compound, space group, method, remark, result, experiment
AlInGa4P3As3, P1, PET-OMat-S (machine-learned potential), -, shear modulus (VRH average) 38.55 GPa; Hill-averaged Young's modulus 96.42 GPa; max. Γ phonon freq. (computed cell) 380.9 cm^-1; energy relative to the composition-weighted average of In2Ga4P3As3 and Al2Ga4P3As3 in their P1 forms 9.642 meV per atom; ν (Hill average) 0.251; Vickers hardness (empirical model) 5.821 GPa, -
Cd3ZnSe3S, "Pm, no. 6", Stillinger-Weber (force field), -, shear modulus (VRH average) 33.27 GPa; Hill-averaged Young's modulus 84.15 GPa; energy relative to the composition-weighted average of Cd3ZnSe4 and Cd3ZnS4 in their Pmm2 forms 3.131 meV per atom, -
SrPbNb2O6, Fm-3m, MACE-MPA-0 (machine-learned potential), -, shear modulus (VRH average) 56.56 GPa; Hill-averaged Young's modulus 152.8 GPa; max. Γ phonon freq. (computed cell) 626.6 cm^-1; ν (Hill average) 0.351; longitudinal sound velocity v_l (polycrystalline) 5.961 km/s; transverse elastic wave velocity in the polycrystal 2.857 km/s, -
Mg2AlNbO6, R3, GGA-PBE, -, shear modulus (VRH average) 84.09 GPa; Hill-averaged Young's modulus 214.8 GPa; C11 315.3 GPa; C12 130.0 GPa, -
InGa4As5, "R3m, no. 160", MACE-MPA-0 (machine-learned potential), -, shear modulus (VRH average) 26.94 GPa; Hill-averaged Young's modulus 69.92 GPa; C11 101.1 GPa; C12 38.23 GPa; C13 31.10 GPa; C33 115.2 GPa, -
IrCo4, "C2/m, no. 12", PET-OMat-S (machine-learned potential), -, shear modulus (VRH average) 99.56 GPa; Hill-averaged Young's modulus 249.9 GPa; ν (Hill average) 0.255; longitudinal sound velocity v_l (polycrystalline) 4.996 km/s; transverse elastic wave velocity in the polycrystal 2.865 km/s; Debye characteristic temperature from elastic data 417.2 K, -
ZnCd3Te2Se2, "Fmm2, no. 42", Stillinger-Weber (force field), -, shear modulus (VRH average) 25.30 GPa; Hill-averaged Young's modulus 65.30 GPa; max. Γ phonon freq. (computed cell) 289.7 cm^-1; energy relative to the composition-weighted average of Cd2TeSe and Zn2TeSe in their P-4m2 forms 6.411 meV per atom; ν (Hill average) 0.290; longitudinal sound velocity v_l (polycrystalline) 3.852 km/s, -
Ti3SeS2, "Cm, no. 8", PET-MAD-S 1.6 (machine-learned potential), -, shear modulus (VRH average) 76.27 GPa; Hill-averaged Young's modulus 188.5 GPa, -
In5PAs4, "R3m, no. 160", PET-OMat-S (machine-learned potential), -, shear modulus (VRH average) 26.83 GPa; Hill-averaged Young's modulus 68.24 GPa; C11 90.78 GPa; C12 31.46 GPa; C13 26.26 GPa; C33 98.55 GPa, -
In4Ga2Al2Sb5As3, Pm, PET-OMAD-S (machine-learned potential), -, shear modulus (VRH average) 22.96 GPa; Hill-averaged Young's modulus 59.60 GPa; max. Γ phonon freq. (computed cell) 327.3 cm^-1; energy relative to the composition-weighted average of In2GaAlAs4 and In2GaAlSb4 in their R3m forms 21.49 meV per atom, -
β-MgCl2, -, vdW-DF-C09, -, shear modulus (VRH average) 16.29 GPa; Hill-averaged Young's modulus 40.65 GPa; C11 75.75 GPa; C12 18.85 GPa; C13 10.55 GPa; C33 32.81 GPa, -
Ta2WMo2, Cm, EAM (force field), -, shear modulus (VRH average) 103.8 GPa; Hill-averaged Young's modulus 273.3 GPa, -
cubic AlSb, -, PET-OMat-S (machine-learned potential), -, shear modulus (VRH average) 28.21 GPa; Hill-averaged Young's modulus 71.06 GPa; C11 75.04 GPa; C12 36.37 GPa; C44 36.33 GPa; ν (Hill average) 0.260, "shear modulus = 31.9 GPa, Young's modulus = 79.4 GPa (zincblende, isotropic polycrystal average), C11 = 89.39 GPa (sphalerite, 300 K, ultrasonic wave propagation), C12 = 43.41 GPa (single crystal, 298 K), C44 = 41.6 GPa (300 K), Poisson's ratio = 0.26 (polycrystal, 298 K)"
vacancy-ordered double perovskite Cs2SnI6, -, GGA-PBEsol, "doubtful: the run may have ended in a false, metastable or unconverged electronic or spin state", shear modulus (VRH average) 3.48 GPa; Hill-averaged Young's modulus 9.49 GPa; C11 12.73 GPa; C12 10.98 GPa; ν (Hill average) 0.363, -
Al2Ga2MgZnO8, Imm2, GGA-PBEsol, -, shear modulus (VRH average) 89.29 GPa; Hill-averaged Young's modulus 231.2 GPa; max. Γ phonon freq. (computed cell) 710.7 cm^-1; energy relative to the composition-weighted average of AlGaZnO4 and AlGaMgO4 in their Imma forms -1.718 meV per atom; ν (Hill average) 0.295; longitudinal sound velocity v_l (polycrystalline) 7.909 km/s, -
perovskite BaSnO3, -, WC, -, shear modulus (VRH average) 99.14 GPa; Hill-averaged Young's modulus 241.9 GPa; C11 282.5 GPa; C12 74.96 GPa; C44 96.16 GPa; ν (Hill average) 0.220, "shear modulus = 99.9 GPa (ceramic, 298 K, 95% dense), Young's modulus = 244 GPa (cubic, ceramic), Poisson's ratio = 0.22 (cubic, ceramic)"
AlGa3Sb3Bi, "Pmm2, no. 25", GGA-PBEsol, -, shear modulus (VRH average) 26.25 GPa; Hill-averaged Young's modulus 66.73 GPa; max. Γ phonon freq. (computed cell) 296.7 cm^-1; energy relative to the composition-weighted average of Ga4Sb3Bi and Al4Sb3Bi in their Pmm2 forms 5.550 meV per atom; ν (Hill average) 0.271; longitudinal sound velocity v_l (polycrystalline) 3.828 km/s, -
Sc4Fe3CoRh4, P2/m, PET-OMat-S (machine-learned potential), -, shear modulus (VRH average) 56.65 GPa; Hill-averaged Young's modulus 146.1 GPa; max. Γ phonon freq. (computed cell) 313.1 cm^-1; energy relative to the composition-weighted average of ScFeRh and ScCoRh in their Imma forms -4.598 meV per atom; ν (Hill average) 0.289; longitudinal sound velocity v_l (polycrystalline) 5.106 km/s, -
Cu2InAlO4, "P-3m1, no. 164", MACE-MPA-0+D3(BJ) (machine-learned potential), -, shear modulus (VRH average) 42.39 GPa; Hill-averaged Young's modulus 115.3 GPa; C11 180.9 GPa; C12 81.23 GPa; C13 95.97 GPa; C33 416.1 GPa, -
Cd2Sn3O8, "C2/m, no. 12", MACE-MPA-0 (machine-learned potential), -, shear modulus (VRH average) 35.21 GPa; Hill-averaged Young's modulus 95.00 GPa; ν (Hill average) 0.349; longitudinal sound velocity v_l (polycrystalline) 4.879 km/s; transverse elastic wave velocity in the polycrystal 2.349 km/s; Debye characteristic temperature from elastic data 324.7 K, -
CoCu, "P63/mmc, no. 194", SevenNet-0 (machine-learned potential), -, shear modulus (VRH average) 50.58 GPa; Hill-averaged Young's modulus 136.3 GPa; C11 235.1 GPa; C12 135.3 GPa; C13 90.10 GPa; C33 241.5 GPa, -
CsKSe3, "Cm, no. 8", PET-OMat-S+D3(BJ) (machine-learned potential), -, shear modulus (VRH average) 7.43 GPa; Hill-averaged Young's modulus 19.17 GPa; max. Γ phonon freq. (computed cell) 238.1 cm^-1; ν (Hill average) 0.291; longitudinal sound velocity v_l (polycrystalline) 2.501 km/s; transverse elastic wave velocity in the polycrystal 1.359 km/s, -
chalcopyrite Ga2PAs, -, GFN1-xTB (tight binding), -, shear modulus (VRH average) 33.73 GPa; Hill-averaged Young's modulus 86.00 GPa; C11 94.83 GPa; C12 47.67 GPa; C13 48.24 GPa; C33 94.65 GPa, -
SnSi7Ge8, F-43m, r²SCAN, -, shear modulus (VRH average) 58.72 GPa; Hill-averaged Young's modulus 141.2 GPa; C11 138.6 GPa; C12 49.49 GPa; C44 70.66 GPa; ν (Hill average) 0.203, -